Computed values

Formula, Space group, Case, Functional, Calculated electronic band gap [eV], measured
germanium phosphide (GeP), C2/m, "2D sheet, 2 layers", HSE06@PBE, 1.27, bulk GeP (C2/m): band gap 0.9 eV
Al5GaN6, -, "slab model of the (10-10) surface, about 9 Å thick ({11-20} on the underlying hexagonal axes), with In for the outermost Al", rSCAN, 1.50, -
periclase (magnesium oxide), -, "(110) surface, 9.0 Å film", PW91, 2.06, bulk MgO (Fm-3m): band gap 7.7 eV (approximate)
Cd2SeTe (11-20) surface, P3m1, 4.5 Å film, GLLB-SC, 3.71, -
CuPt-ordered In2PAs, R3m, "(11-20) surface, 6.3 Å film", DFT (LDA), 0.56, -
Al2GaScN4 (110) surface, P4mm, 4.3 Å film, DFT-PBE, 1.05, -
BiSr2Ba2Sb, Imm2, -, DFT-HSE06, 0.00, -
TiZrBiNaO6, Cm, -, DFT-PBE, 3.10, -